* Mo2RhPt [Pmm2], biaxially strained by +1.6% in the (100) plane: r2SCAN meta-GGA density of states within about 0.2 eV of the Fermi energy 0.885 states/eV per atom
* EuGe2-type CaSi2, biaxially strained by -2.25% in the (11-20) plane: MACE-MPA-0 (machine-learned potential) lowest Γ-point phonon frequency excluding acoustic modes (imaginary reported as negative) 180.6 cm-1
* In4Sb3P [P-43m], +1.5% uniaxial deformation along [110], cell otherwise fixed: DFT-LDA mean nearest-neighbor separation 2.667 Å, shortest center-to-vertex distance in the Sb coordination polyhedron 2.784 Å, maximum first-shell bond length around antimony 2.796 Å
* InTe [I4/mcm], biaxially strained by +3% in the (001) plane: DFT-LDA atomic volume 31.0 Å³ per atom; vs measured: unstrained InTe (Fm-3m): volume = 29.22 Å³/atom (diffraction)
* tetrataenite (NiFe): WC density of states within about 0.2 eV of the Fermi energy 0.641 states/eV per atom, average Fermi velocity 4.518 10⁵ m/s, spin polarisation in the vicinity of the Fermi level -40.57 %, largest single-site spin moment (m_max) 2.652 Bohr magnetons; vs measured: NiFe (alloy, Fm-3m): ordered moment = 2.6 μB (for Fe, neutron diffuse scattering)
* HfPtSe4 [P2/m]: HSE06 hybrid DFT computed Eg^dir 1.212 eV
* SnGeO4 [P21/c], biaxially strained by +1.6% in the (001) plane: DFT (PBEsol) lowest Γ-point phonon frequency excluding acoustic modes (imaginary reported as negative) 64.60 cm-1
* BaSrTi2O6 [Fm-3m], [001] axis strained uniaxially by -3%: DFT (PBEsol) computed Eg^dir 1.695 eV; vs measured: BaSrTi2O6 (alloy, Pm-3m): smallest direct gap = 3.96 eV (film, optical transmittance)
* MgLa2O4 [I4/mmm], biaxially strained by +0.8% in the (001) plane: r2SCAN meta-GGA E(ε) − E(0) 1.195 meV per atom, mean in-plane stress (negative in compression) 1.948 GPa
* body-centered cubic Al: DFT (PBE) atomic volume 16.9 Å³ per atom; vs measured: Al (Fm-3m): volume = 16.60 Å³/atom (diffraction)
* CoCuAl5 [Cm], biaxially strained by -0.5% in the (010) plane: DFT (PBEsol) maximum first-shell bond length around aluminum 3.003 Å, out-of-plane strain ε⊥ for the (010) orientation 0.602 %
* Nb2AlC [P63/mmc], in the unit cell of Zr2AlC: DFT-LDA density of states within about 0.2 eV of the Fermi energy 0.505 states/eV per atom